DFT results

When Mg2RhH6 in Fm-3m is calculated with DFT (r2SCAN), the bulk modulus B under hydrostatic conditions is 79 GPa and the ω<sub>max</sub>(Γ) without LO-TO splitting is 1825 cm⁻¹.
When tetragonal beryllium imide in P4/nmm is calculated with DFT (r2SCAN), the crystallographic density D<sub>x</sub> is 1.81 g/cc, the energy above the convex hull of competing phases is -12 meV/atom and the cohesive energy (E<sub>coh</sub>) is 4.51 eV/atom.
When Be2PdS3 in P42/mmc is calculated with hybrid DFT (HSE06), the calculated lowest direct bandgap is 2.57 eV, the crystallographic density D<sub>x</sub> is 3.88 g/cc and the energy above the convex hull of competing phases is 9 meV/atom.
We ran anisotropic Eliashberg theory in r²SCAN on trigonal AlGaY3Si4 in P3m1, #156 and found that its Tc within anisotropic Migdal-Eliashberg theory at the r2SCAN level is 4.8 K.
In the lab, SmCrO3 (Pm-3m) shows a volume of 11.50 Å³/atom (diffraction). When orthorhombic samarium chromite is calculated with DFT (r2SCAN), the average volume per atom is 11.3 Å³/atom.
When LiIr2Ga in Fm-3m is calculated with DFT (PBE), the magnetic moment is 0.00 μB per atom.
When rhombohedral intermetallic Cs<sub>5</sub>AuBi<sub>2</sub> in R-3m is calculated with hybrid DFT (HSE06), the calculated band gap is 1.06 eV.
When In2Sb in P-3m1 is calculated with DFT (PBEsol), the magnetic moment is 0.00 μB per atom.
We ran hybrid DFT (HSE06) on monoclinic sodium titanium oxide Na<sub>2</sub>TiO<sub>3</sub> in C2/c and found that its calculated band gap is 5.38 eV.
We ran DFT (r2SCAN) on KF5 in Imm2 and found that its ion-clamped dielectric constant is 2.50.
We ran r²SCAN+rVV10 on triclinic potassium barium indium bromide KBa<sub>2</sub>In<sub>3</sub>Br<sub>8</sub> in P1 and found that its energy above the convex hull of competing phases is 30 meV/atom.
When BaPt2Zn3In6 in P6/mmm is calculated with phonons alone in PBEsol, at 300 K, the 300 K mean free path of conduction electrons is 13.1 nm.
We ran DFT (r2SCAN) on half-Heusler MgNiSb and found that its magnetic moment is 0.00 μB per atom.
When rhombohedral calcium indium fluoride CaInF<sub>3</sub> in R3m is calculated with DFT (r2SCAN), the calculated band gap is 3.43 eV.
We ran DFT (PBEsol) on monoclinic NaBiTe<sub>2</sub>O<sub>8</sub> in C2 and found that its piezoelectric coefficient e<sub>33</sub> along the direction of its maximum is 0.88 C/m², its largest d<sub>33</sub> over all crystal orientations is 13.7 pC/N, its maximum longitudinal piezoelectric voltage coefficient is 91.8 mV m/N, its largest shear piezoelectric strain constant is 23.5 pC/N, its d<sub>h</sub> is 12.3 pC/N and its maximum thickness-mode coupling k_t² for longitudinal bulk acoustic waves is 6.4 %.
When orthorhombic calcium titanium arsenide Ca<sub>5</sub>Ti<sub>2</sub>As<sub>6</sub> in Pbam is calculated with DFT (r2SCAN), the ion-clamped dielectric constant is 9.48, the lowest optical phonon frequency ω<sub>opt</sub>(Γ) is 49 cm⁻¹ and the ω<sub>max</sub>(Γ) with LO–TO splitting is 348 cm⁻¹.